Computed values

formula  space group  case  method  result  experiment
TaAs<sub>2</sub>  C2/m, No. 12  under biaxial strain of +1.6% in the (010) plane  DFT-PBEsol  lattice parameter a 9.494 Å; unit cell dimension b 3.340 Å; lattice parameter c 7.879 Å; density ρ 10.12 g/cm³; nearest-neighbor distance averaged over all atoms 2.621 Å; minimum distance from Ta to its nearest neighbors 2.668 Å  TaAs2 (monoclinic C2/m): a = 9.343, b = 3.386, c = 7.762 Å (X-ray powder diffraction, on the paper's own axes); unstrained TaAs2 (NbAs2 type, C2/m): density 10.34 g/cm³ (X-ray density, X-ray diffraction)
α-cristobalite SiO<sub>2</sub>  P4<sub>3</sub>2<sub>1</sub>2, No. 96  -  DFT-PBEsol  lattice parameter a 5.046 Å; lattice parameter c 7.036 Å; density ρ 2.228 g/cm³; nearest-neighbor distance averaged over all atoms 1.620 Å  a = 4.978, c = 6.948 Å (α-cristobalite), density 2.26 g/cm³ (cristobalite, X-ray density, phase in fly ash sintered at 1200 C, X-ray diffraction)
Ru<sub>3</sub>Cr<sub>3</sub>P<sub>2</sub>  Pm, No. 6  under biaxial strain of +1% in the (010) plane  DFT-PBEsol  lattice parameter a 4.888 Å; unit cell dimension b 2.785 Å; lattice parameter c 7.361 Å; density ρ 8.635 g/cm³; nearest-neighbor distance averaged over all atoms 2.343 Å; minimum distance from Cr to its nearest neighbors 2.279 Å  -
AlAg  Cmmm, No. 65  -  DFT (r2SCAN)  lattice parameter a 2.884 Å; unit cell dimension b 5.046 Å; lattice parameter c 4.601 Å; density ρ 6.688 g/cm³; nearest-neighbor distance averaged over all atoms 2.715 Å; minimum distance from Ag to its nearest neighbors 2.715 Å  -
Pt4GeSi  P-6m2  at 6 GPa  DFT-PBEsol  lattice parameter a 4.132 Å; lattice parameter c 5.887 Å; density ρ 16.80 g/cm³; nearest-neighbor distance averaged over all atoms 2.520 Å; average first-shell bond length around the Pt site 2.776 Å  -
Ga<sub>3</sub>FeEu<sub>3</sub>Ho<sub>5</sub>  P6<sub>3</sub>mc, No. 186  -  PBE+U  lattice parameter a 10.08 Å; lattice parameter c 7.338 Å  -
hexagonal MgCsCl<sub>3</sub>  P6<sub>3</sub>/mmc, No. 194  -  DFT-PBE  lattice parameter a 7.447 Å; lattice parameter c 6.259 Å; density ρ 2.912 g/cm³; nearest-neighbor distance averaged over all atoms 2.760 Å; minimum distance from Mg to its nearest neighbors 2.518 Å; d<sub>max</sub> from Mg to its first coordination shell 2.518 Å  a = 7.269, c = 6.187 Å (hexagonal, CsNiCl3 type, single crystal, X-ray diffraction), density 3.09 g/cm³ (hexagonal, CsNiCl3 type, single crystal, X-ray density)
Y2NF2Br  P-6m2  at 1.5 GPa  DFT (LDA)  lattice parameter a 3.873 Å; lattice parameter c 15.30 Å; density ρ 5.175 g/cm³; nearest-neighbor distance averaged over all atoms 2.341 Å; minimum distance from Y to its nearest neighbors 2.236 Å; d<sub>max</sub> from Y to its first coordination shell 2.293 Å  -
AuNaC<sub>2</sub>N<sub>2</sub>  R-3, No. 148  10 GPa  DFT (r2SCAN)  lattice parameter a 5.802 Å; lattice parameter c 25.18 Å; density ρ 5.538 g/cm³; nearest-neighbor distance averaged over all atoms 1.489 Å; minimum distance from Na to its nearest neighbors 2.304 Å; d<sub>max</sub> from Na to its first coordination shell 2.359 Å  -
ZrSe<sub>2</sub>  -  2D sheet  DFT-PBEsol  lattice parameter a 3.644 Å; nearest-neighbor distance averaged over all atoms 2.694 Å; thickness between the outermost atoms 3.364 Å  -
β-Si<sub>3</sub>N<sub>4</sub>  P6<sub>3</sub>/m, No. 176  9 GPa  DFT-PBEsol  lattice parameter a 7.536 Å; lattice parameter c 2.880 Å; density ρ 3.289 g/cm³; nearest-neighbor distance averaged over all atoms 1.717 Å; minimum distance from Si to its nearest neighbors 1.715 Å; d<sub>max</sub> from Si to its first coordination shell 1.723 Å  Si3N4 (β, P63/m) at ambient pressure: a = 7.618, c = 2.915 Å, density 3.1 g/cm³ (ceramic, hot-pressed)
Al5BN3P3  Cm  -  DFT-PBEsol  lattice parameter a 12.45 Å; unit cell dimension b 3.369 Å; lattice parameter c 8.241 Å; density ρ 2.810 g/cm³; nearest-neighbor distance averaged over all atoms 1.947 Å; interaxial angle β in the conventional cell 106.4 deg  -
Cd2SSe  P3m1  -3.6% biaxial strain in the (0001) plane  DFT-PBE  lattice parameter a 4.136 Å; lattice parameter c 7.222 Å; density ρ 5.212 g/cm³; nearest-neighbor distance averaged over all atoms 2.571 Å; minimum distance from Cd to its nearest neighbors 2.550 Å; d<sub>max</sub> from Cd to its first coordination shell 2.667 Å  -
Au<sub>2</sub>O<sub>3</sub>Cl  R-3m, No. 166  -  DFT-PBEsol  lattice parameter a 6.686 Å; lattice parameter c 14.98 Å; density ρ 8.199 g/cm³; nearest-neighbor distance averaged over all atoms 2.173 Å  -
SnGe<sub>5</sub>  C2/m, No. 12  under biaxial strain of -0.5% in the (001) plane  DFT-PBE  lattice parameter a 13.79 Å; unit cell dimension b 4.164 Å; lattice parameter c 11.85 Å; density ρ 5.193 g/cm³; nearest-neighbor distance averaged over all atoms 2.517 Å; minimum distance from Sn to its nearest neighbors 2.642 Å  -
β-Fe<sub>2</sub>PO<sub>5</sub>  -  [110] axis strained uniaxially by +0.5%  DFT (r2SCAN)  lattice parameter a 5.349 Å; lattice parameter c 12.47 Å; density ρ 4.146 g/cm³; nearest-neighbor distance averaged over all atoms 1.726 Å; minimum distance from Fe to its nearest neighbors 2.054 Å; d<sub>max</sub> from Fe to its first coordination shell 2.070 Å  unstrained Fe2PO5 (α, Pnma): density 4.039 g/cm³ (single crystal); unstrained Fe2PO5 (I41/amd): a = 5.342, c = 12.485 Å (17 K, diffraction)